1. (112̄0) Ca₂N surface (R3̄m), 8.9 Å film: DFT (LDA) work function φ 2.52 eV; vs experimental value: Ca2N (R-3m): work function = 2.6 eV (photoemission)
2. MnP-type PtGe (Pnma), (100) surface, 5.8 Å film: DFT-PBE work function φ 4.87 eV
3. (112̄0) ZrWN₂ surface (P6̄m2), 7.3 Å film: DFT-r2SCAN work function φ 2.77 eV
4. (0001) corundum-type V₂O₃ surface, 9.6 Å film: DFT-PBE work function φ 3.27 eV; vs experimental value: V2O3 (R-3c): work function = 4.9 eV (average for clean surface)
5. (010) WP₂ surface (Cmc2₁), 22.2 Å film: revPBE work function φ 4.76 eV
6. Cd, (001)-oriented film, about 11 Å thick, with Mn for the outermost Cd: optB86b-vdW work function φ 3.79 eV
7. (001) D1a WNi₄ surface, 7.1 Å film: DFT-PBEsol work function φ 4.90 eV
8. PdNiSi2 (Pmc21), (010) surface, 17.5 Å film: DFT-PBEsol work function φ 4.37 eV